DFT results

* rhombohedral SnMn2MgO6 in R3, neutral antisite Sn on the Mn sublattice (site 1 of 2), 40 atoms per supercell: DFT (r2SCAN) mean outward NN displacement Δr around the defect 0.093 angstrom, displacement d_max of the most displaced host atom 0.137 angstrom
* tetragonal Ag2RhZr in I4/mmm, (100)-oriented surface, film 3.8 angstroms in thickness: DFT (r2SCAN) surface formation energy 1.64 J/m^2
* orthorhombic PdTiP in Pnma, (001)-oriented surface, film 10.9 angstroms in thickness: DFT (PBEsol) average DOS within approximately ±0.2 eV of the Fermi level 0.924 states/eV per atom
* MnCo4Ge6 in I-42m, (001) surface, 12.8 Å film: DFT (r2SCAN) (remark: doubtful: it includes the strain energy of another functional's geometry) surface formation energy 1.46 J/m^2
* monoclinic Bi4S2TeSeCl4 in Cm: r²SCAN+D3(BJ) formation energy from the elements -0.76 eV/atom
* tetragonal SnMgCs2S4 in I-42m: MACE-MPA-0 (machine-learned potential) Hill shear modulus 10.07 GPa, Young's modulus (Voigt–Reuss–Hill average) 25.46 GPa, elastic modulus C11 32.48 GPa, elastic modulus C12 8.08 GPa, elastic modulus C13 2.79 GPa, elastic modulus C33 78.39 GPa
* rhombohedral La8GeSe4S3 in R-3m, neutral La vacancy (next to 3 S and 3 Se), 32 atoms per supercell: vdW-DF3-opt2 average DOS within approximately ±0.4 eV of the Fermi level 0.466 states/eV per atom
* Ca3Sb2P in P63: DFT (PBEsol) R at 589 nm 43.60 %, index of refraction n for 589 nm light 3.963, optical constant k at λ = 589 nm 1.864, index of refraction n for 193 nm light 1.454, optical constant k at λ = 193 nm 2.134
* orthorhombic ZnMgSe2 in Pmn2_1, (100)-oriented surface, film 8.2 angstroms in thickness: DFT (LDA) ionization potential 6.18 eV
* rhombohedral ScSbSe3 in R3m: DFT (LDA) bulk modulus B 44 GPa
* SC16 GaAs, Ir on the Ga site, site fraction 1/16: optB86b-vdW theoretical ε(lowest unoccupied) − ε(highest occupied) 0.000 eV
* orthorhombic WIrO5 in Amm2, N on the O site (next to 2 W), 5% N doping: hybrid DFT (HSE06) average DOS within approximately ±0.4 eV of the Fermi level 0.191 states/eV per atom
* YAl in Cmcm: DFT (PBEsol) volume 23.8 Å³ per atom
* orthorhombic SnCaO3 in Cmcm: MACE-MPA-0 (machine-learned potential) volume 12.6 Å³ per atom [measured: SnCaO3 (Pm-3m): volume = 10.97 Å³/atom (diffraction)]
* Ga4AlP3As2 in Cm, neutral Ga vacancy (site 4 of 4), 30-atom cell, from the pure elements: DFT (LDA) (remark: doubtful: it includes the strain energy of another functional's geometry) defect formation energy 4.34 eV
* trigonal PdCo6Fe in P3m1, (11-20)-oriented surface, film 3.8 angstroms in thickness: hybrid DFT (HSE06) theoretical Eg 0.00 eV
* monoclinic Au2CaBa3O4Cl2 in Pm: hybrid DFT (HSE06) Hill shear modulus 15.79 GPa, Young's modulus (Voigt–Reuss–Hill average) 42.46 GPa, formation energy referenced to the R-3m phases of Ba2AuO2Cl and Ca2AuO2Cl 27.31 meV atom⁻¹, ν_VRH 0.344, longitudinal acoustic velocity (polycrystalline average) 3.448 km/s, aggregate shear-wave velocity VS 1.680 km/s
* C15 Rh2La, Ag on the Rh site, site fraction 1/16: hybrid DFT (HSE06) substitution energy 1.11 eV
* tetragonal NbKO3: DFT (PBEsol) cell length a 3.970 angstrom, cell parameter along the c axis 4.061 angstrom [measured: a = 3.997, c = 4.063 Å (tetragonal)]
* NiAg2Cu3Ir in Cm: hybrid DFT (HSE06) formation energy from the elements 0.29 eV/atom
* trigonal BiSrCsBr6 in P312, (11-20)-oriented surface, film 7.6 angstroms in thickness: HISS (remark: doubtful: it includes the strain energy of another functional's geometry) surface formation energy 0.13 J/m^2
* Y2IrGe in P21/m, (100) surface, 10.7 Å film: PET-OMAD-S (machine-learned potential) surface formation energy 1.12 J/m^2
* cubic AlPtRhMg in F-43m, Fe on the Rh site, site fraction 1/8: r²SCAN+SOC (remark: doubtful) average DOS within approximately ±0.4 eV of the Fermi level 0.315 states/eV per atom
* rhombohedral Ga3In3Se8 in R-3m, neutral Ga vacancy (6-fold site), 28 atoms per supercell: hybrid DFT (HSE06) average DOS within approximately ±0.4 eV of the Fermi level 0.095 states/eV per atom
* tetragonal PtZr2Ge2 in P4/mbm, neutral antisite Pt on the Ge sublattice, 30 atoms per supercell: hybrid DFT (HSE06) (remark: doubtful: the average over energy may be far from the value at the Fermi level itself, and can even change the other way) average DOS within approximately ±0.4 eV of the Fermi level 0.312 states/eV per atom
* L12 Pd3Fe, (311)-oriented surface, film 6.9 angstroms in thickness: AM05 average DOS within approximately ±0.2 eV of the Fermi level 0.772 states/eV per atom, spin polarization P close to the Fermi level -45.86 %, highest spin moment of any atom 3.432 μB
* trigonal IrSc3Y3Te2 in P31m, neutral interstitial Ir, 27-atom cell, μi = μi(pure element): PET-OMAD-S (machine-learned potential) defect formation energy 0.08 eV
* chalcopyrite CdGeP2 in I-42d, Hf substituting for Cd, 1 in 16: DFT (LDA) (remark: doubtful: the moment doesn't fit the electron count, so bands are partly filled on this k-mesh) net spin magnetic moment per cell 1.747 μB, highest spin moment of any atom 0.708 μB
* tetragonal CuNiZrSi2 in I-4m2, Nb on the Zr site, site fraction 1/5: DFT (r2SCAN) average DOS within approximately ±0.4 eV of the Fermi level 0.279 states/eV per atom
* monoclinic Pd4PtRh in C2/m, (001)-oriented surface, film 12.6 angstroms in thickness: DFT (r2SCAN) average DOS within approximately ±0.2 eV of the Fermi level 2.082 states/eV per atom
* Nb2W6Mo3 in C2/m, (110) surface, 8.8 Å film: BEEF-vdW average DOS within approximately ±0.2 eV of the Fermi level 0.858 states/eV per atom
* hexagonal TaB2, Nb on the Ta site, site fraction 1/8: TPSS (remark: doubtful: it includes the strain energy of another functional's geometry) substitution energy -0.15 eV